Computed values

gallium nitride by PET-OMat-S (machine-learned potential) → cell volume per atom 12 Å³ per atom; vs experimental value: volume 11.52 Å³/atom (diffraction)
D022 NbPd3 [I4/mmm] by PET-MAD-S 1.6 (machine-learned potential) → cell volume per atom 15 Å³ per atom; vs experimental value: volume 14.90 Å³/atom (diffraction)